Calculated properties

formula  symmetry  system  lab value  theory  result
tetragonal SrZrO3  I4/mcm  -  -  PBE0@PBE  computed band gap 6.34 eV
Si2As2O  Cmc21  -1.5% biaxial strain in the (100) plane  -  PBEsol  volume 19.2 Å³/atom
Mn3Sm2Si5  Ibam  -  -  PBE  volume 15.9 Å³/atom
ordered Cd0.5Zn0.5Cl2  P2/m  -  -  rVV10  computed smallest direct gap 3.285 eV
MgPtMnO4  Imma  spins alternating (110) planes  -  PBEsol  density of states within about 0.4 eV of the Fermi level 0.211 states/eV per atom; largest spin moment on one atom 2.714 μB; energy relative to the ferromagnetic start -444.4 meV per Mn atom
Al7InN4P4  Cm  -  -  PBE  lattice constant a 11.57 Å; lattice constant b 7.025 Å; lattice constant c 8.363 Å; density 3.213 g/cm³; mean distance to the nearest neighbour 2.054 Å; β of the conventional cell 132.7 °
Al2Nb3Ti3C4  P-3m1  -  -  PBEsol  lattice constant a 3.083 Å; lattice constant c 18.66 Å; density 5.671 g/cm³; mean distance to the nearest neighbour 2.248 Å
jadeite (AlNaSi2O6)  -  biaxially strained by -1.5% in the (001) plane  -  PBE+D3  computed band gap 5.77 eV
Ti3SrBa2O9  P4mm  biaxially strained by -0.8% in the (001) plane  -  revPBE  electron effective mass 0.65 m_e
LaYO3  R-3c  -  -  LDA  volume 14.7 Å³/atom
HgZnTe2  P-4m2  -  -  Stillinger-Weber (force field)  elastic constant C44 18.10 GPa; Poisson's ratio (Hill average) 0.342; longitudinal speed of sound in a polycrystal 3.147 km/s; transverse speed of sound in a polycrystal 1.542 km/s; elastic Debye temperature 164.3 K
zincblende AlSb  -  -  volume = 28.86 Å³/atom (diffraction)  TPSS  volume 29.9 Å³/atom